Ba2HFI2 (P-4m2) | optB88-vdW | Hill shear modulus: 17.92 GPa | polycrystalline Young's modulus (Hill): 45.74 GPa | elastic tensor component C11: 58.91 GPa | elastic tensor component C12: 24.90 GPa | elastic tensor component C13: 26.38 GPa
CdScSe2 (cadmium scandium selenide) (R-3m) | PET-OMat-S (machine-learned potential) | Hill shear modulus: 25.05 GPa | polycrystalline Young's modulus (Hill): 64.31 GPa | elastic tensor component C11: 85.02 GPa | elastic tensor component C12: 26.90 GPa | elastic tensor component C13: 32.17 GPa | elastic tensor component C33: 94.27 GPa
NaAsSe2 (R-3m) | PET-OMat-S (machine-learned potential) | Hill shear modulus: 23.54 GPa | polycrystalline Young's modulus (Hill): 58.94 GPa | elastic tensor component C11: 83.42 GPa | elastic tensor component C12: 23.31 GPa | elastic tensor component C13: 22.78 GPa | elastic tensor component C33: 57.18 GPa
Pb2ZnO2I2 (C2/m) | rVV10 | Hill shear modulus: 17.70 GPa | polycrystalline Young's modulus (Hill): 45.80 GPa | polycrystalline Poisson's ratio ν (Hill average): 0.294
Mg3Sn2Se5 (magnesium tin selenide) (R-3m) | MACE-MPA-0 (machine-learned potential) | Hill shear modulus: 27.78 GPa | polycrystalline Young's modulus (Hill): 71.37 GPa | elastic tensor component C11: 85.35 GPa | elastic tensor component C12: 35.21 GPa | elastic tensor component C13: 40.29 GPa | elastic tensor component C33: 96.69 GPa
RbK3Na4S4 (I4mm) | DFT (PBEsol) | Hill shear modulus: 13.41 GPa | polycrystalline Young's modulus (Hill): 34.14 GPa | maximum zone-centre vibrational frequency of the computational cell: 240.0 cm-1 | formation energy referenced to the P4/nmm phases of KNaS and RbNaS: 2.179 meV/atom | polycrystalline Poisson's ratio ν (Hill average): 0.273 | longitudinal sound speed in the polycrystalline material: 4.353 km/s
CsClF (I4/mmm) | DFT (PBEsol) | Hill shear modulus: 8.13 GPa | polycrystalline Young's modulus (Hill): 21.50 GPa | elastic tensor component C11: 28.03 GPa | elastic tensor component C12: 15.69 GPa | elastic tensor component C13: 11.22 GPa
MoRuNi2 (I4/mmm) | PET-OMat-S (machine-learned potential) | Hill shear modulus: 109.5 GPa | polycrystalline Young's modulus (Hill): 284.4 GPa | elastic tensor component C11: 341.8 GPa | elastic tensor component C12: 205.6 GPa | elastic tensor component C13: 173.1 GPa | elastic tensor component C33: 331.7 GPa
CaGa3Al4 (P4/mmm) | PET-OMat-S (machine-learned potential) | Hill shear modulus: 17.61 GPa | polycrystalline Young's modulus (Hill): 48.04 GPa | elastic tensor component C11: 71.89 GPa | elastic tensor component C12: 48.06 GPa | elastic tensor component C13: 52.28 GPa | elastic tensor component C33: 82.15 GPa
Ca6Te2S3Se (C2) | PET-OMat-S (machine-learned potential) | Hill shear modulus: 30.67 GPa | polycrystalline Young's modulus (Hill): 75.47 GPa | polycrystalline Poisson's ratio ν (Hill average): 0.230 | longitudinal sound speed in the polycrystalline material: 5.044 km/s | shear sound speed (polycrystalline): 2.986 km/s | θD from elastic constants: 328.3 K
NaGaPbO4 (sodium gallium lead oxide) (I-4) | MACE-MPA-0 (machine-learned potential) | Hill shear modulus: 17.99 GPa | polycrystalline Young's modulus (Hill): 47.50 GPa | elastic tensor component C11: 70.55 GPa | elastic tensor component C12: 33.11 GPa | elastic tensor component C13: 36.28 GPa | elastic tensor component C33: 49.55 GPa
pseudocubic Si3P4 (P-43m) | PET-OMAD-S (machine-learned potential) | Hill shear modulus: 52.31 GPa | polycrystalline Young's modulus (Hill): 126.3 GPa | elastic tensor component C11: 119.8 GPa | elastic tensor component C12: 48.01 GPa | elastic tensor component C44: 67.32 GPa | polycrystalline Poisson's ratio ν (Hill average): 0.207
cubic SrF2 | DFT (PBEsol) | Hill shear modulus: 34.46 GPa | polycrystalline Young's modulus (Hill): 89.43 GPa | elastic tensor component C11: 125.5 GPa | elastic tensor component C12: 47.79 GPa | elastic tensor component C44: 31.79 GPa | polycrystalline Poisson's ratio ν (Hill average): 0.298 [observed: shear modulus = 35 GPa (cubic, polycrystal, 293 K), Young's modulus = 90 GPa (cubic, 293 K, polycrystal average from single-crystal data), C11 = 124.8 GPa (298 K, ultrasonic pulse superposition), C12 = 43 GPa (single crystal), C44 = 31.28 GPa (fluorite, single crystal, 300 K, ultrasonic), Poisson's ratio = 0.288 (260 K, Hill average of single-crystal elastic constants)]
Fe2Ni3Au intermetallic (P4/mmm) | SevenNet-l3i5 (machine-learned potential) | Hill shear modulus: 49.63 GPa | polycrystalline Young's modulus (Hill): 137.0 GPa | elastic tensor component C11: 241.7 GPa | elastic tensor component C12: 131.2 GPa | elastic tensor component C13: 208.7 GPa | elastic tensor component C33: 274.8 GPa
CdPt3O6 (cadmium platinum oxide) (Cmmm) | DFT (PBEsol) | Hill shear modulus: 74.00 GPa | polycrystalline Young's modulus (Hill): 199.5 GPa | polycrystalline Poisson's ratio ν (Hill average): 0.348 | longitudinal sound speed in the polycrystalline material: 5.306 km/s | shear sound speed (polycrystalline): 2.561 km/s
Sc2ZnSnN4 (scandium zinc tin nitride) (Pm) | DFT (PBEsol) | Hill shear modulus: 47.48 GPa | polycrystalline Young's modulus (Hill): 127.8 GPa | polycrystalline Poisson's ratio ν (Hill average): 0.345 | longitudinal sound speed in the polycrystalline material: 6.354 km/s | shear sound speed (polycrystalline): 3.087 km/s
ordered Sr0.25Ca0.75S (P4/mmm) | PET-OMAD-S (machine-learned potential) | Hill shear modulus: 37.66 GPa | polycrystalline Young's modulus (Hill): 92.54 GPa | elastic tensor component C11: 104.3 GPa | elastic tensor component C12: 45.40 GPa | elastic tensor component C13: 20.79 GPa | elastic tensor component C33: 128.9 GPa
ScZr2N (scandium zirconium nitride) (Cmmm) | PET-MAD-S 1.6 (machine-learned potential) | Hill shear modulus: 33.23 GPa | polycrystalline Young's modulus (Hill): 89.75 GPa | polycrystalline Poisson's ratio ν (Hill average): 0.350 | longitudinal sound speed in the polycrystalline material: 5.149 km/s | shear sound speed (polycrystalline): 2.471 km/s | θD from elastic constants: 313.2 K
MgSiF6 (Fm-3m) | DFT (PBEsol) | Hill shear modulus: 48.21 GPa | polycrystalline Young's modulus (Hill): 122.4 GPa | elastic tensor component C11: 211.5 GPa | elastic tensor component C12: 26.70 GPa | elastic tensor component C44: 30.22 GPa
Ga4AlP2Bi3 (Cm) | PET-MAD-S 1.6 (machine-learned potential) | Hill shear modulus: 32.44 GPa | polycrystalline Young's modulus (Hill): 80.77 GPa | maximum zone-centre vibrational frequency of the computational cell: 387.3 cm-1 | polycrystalline Poisson's ratio ν (Hill average): 0.245 | longitudinal sound speed in the polycrystalline material: 3.946 km/s | shear sound speed (polycrystalline): 2.293 km/s
BeO (beryllium oxide) (Pm-3n) | DFT (PBEsol) | Hill shear modulus: 90.58 GPa | polycrystalline Young's modulus (Hill): 231.4 GPa | elastic tensor component C11: 386.1 GPa | elastic tensor component C12: 66.70 GPa | elastic tensor component C44: 60.79 GPa [observed: BeO (P63mc): shear modulus = 168 GPa (isotropic average of measured elastic constants); BeO (wurtzite, P63mc): Young's modulus = 310 GPa (ceramic, 298 K)]
MoCdInF6 (molybdenum cadmium indium fluoride) (P312) | PET-OMat-S (machine-learned potential) | Hill shear modulus: 10.50 GPa | polycrystalline Young's modulus (Hill): 28.01 GPa | elastic tensor component C11: 60.54 GPa | elastic tensor component C12: 37.40 GPa | elastic tensor component C13: 19.68 GPa | elastic tensor component C33: 23.72 GPa
SrCaMg4Si2Sn2 (Amm2) | PET-MAD-S 1.6 (machine-learned potential) | Hill shear modulus: 29.96 GPa | polycrystalline Young's modulus (Hill): 74.24 GPa | polycrystalline Poisson's ratio ν (Hill average): 0.239 | longitudinal sound speed in the polycrystalline material: 4.984 km/s | shear sound speed (polycrystalline): 2.919 km/s | θD from elastic constants: 331.8 K
Li2InYSe4 (lithium indium yttrium selenide) (P2/m) | PET-MAD-S 1.6 (machine-learned potential) | Hill shear modulus: 26.76 GPa | polycrystalline Young's modulus (Hill): 66.55 GPa | polycrystalline Poisson's ratio ν (Hill average): 0.243 | longitudinal sound speed in the polycrystalline material: 3.995 km/s | shear sound speed (polycrystalline): 2.327 km/s | θD from elastic constants: 272.6 K
VCrIr3Ni3 intermetallic (P-6m2) | MACE-MPA-0 (machine-learned potential) | Hill shear modulus: 123.4 GPa | polycrystalline Young's modulus (Hill): 322.0 GPa | elastic tensor component C11: 475.2 GPa | elastic tensor component C12: 194.6 GPa | elastic tensor component C13: 169.4 GPa | elastic tensor component C33: 459.1 GPa
Rb2GeSeTe (P21/m) | PET-OMat-S (machine-learned potential) | Hill shear modulus: 3.23 GPa | polycrystalline Young's modulus (Hill): 8.76 GPa | polycrystalline Poisson's ratio ν (Hill average): 0.356 | longitudinal sound speed in the polycrystalline material: 2.021 km/s | shear sound speed (polycrystalline): 0.954 km/s | θD from elastic constants: 91.87 K
NbWMoO9 (niobium tungsten molybdenum oxide) (P3m1) | PET-OMat-S (machine-learned potential) | Hill shear modulus: 39.92 GPa | polycrystalline Young's modulus (Hill): 109.6 GPa | elastic tensor component C11: 209.8 GPa | elastic tensor component C12: 114.7 GPa | elastic tensor component C13: 110.7 GPa | elastic tensor component C33: 200.1 GPa
Ga3AlBSb5 (Imm2) | PET-MAD-S 1.6 (machine-learned potential) | Hill shear modulus: 36.30 GPa | polycrystalline Young's modulus (Hill): 89.84 GPa | polycrystalline Poisson's ratio ν (Hill average): 0.237 | estimated Vickers hardness (empirical correlation): 5.481 GPa | longitudinal sound speed in the polycrystalline material: 4.444 km/s | shear sound speed (polycrystalline): 2.607 km/s
NaGeSb (P3m1) | PET-MAD-S 1.6+D3(BJ) (machine-learned potential) | Hill shear modulus: 18.75 GPa | polycrystalline Young's modulus (Hill): 47.08 GPa | elastic tensor component C11: 76.57 GPa | elastic tensor component C12: 20.71 GPa | elastic tensor component C13: 20.14 GPa | elastic tensor component C33: 34.72 GPa
Hf5ZrGa2N2 (hafnium zirconium gallium nitride) (Amm2) | PET-MAD-S 1.6 (machine-learned potential) | Hill shear modulus: 89.25 GPa | polycrystalline Young's modulus (Hill): 217.9 GPa | polycrystalline Poisson's ratio ν (Hill average): 0.221 | longitudinal sound speed in the polycrystalline material: 4.624 km/s | shear sound speed (polycrystalline): 2.768 km/s | θD from elastic constants: 358.8 K
Al4SbBi3 (P-43m) | AM05 | Hill shear modulus: 24.98 GPa | polycrystalline Young's modulus (Hill): 63.05 GPa | elastic tensor component C11: 67.40 GPa | elastic tensor component C12: 32.52 GPa | elastic tensor component C44: 31.79 GPa | polycrystalline Poisson's ratio ν (Hill average): 0.262
Cs2AgCl (Cmcm) | DFT (PBEsol) | Hill shear modulus: 5.40 GPa | polycrystalline Young's modulus (Hill): 13.75 GPa | polycrystalline Poisson's ratio ν (Hill average): 0.273 | longitudinal sound speed in the polycrystalline material: 2.078 km/s | shear sound speed (polycrystalline): 1.161 km/s | θD from elastic constants: 110.3 K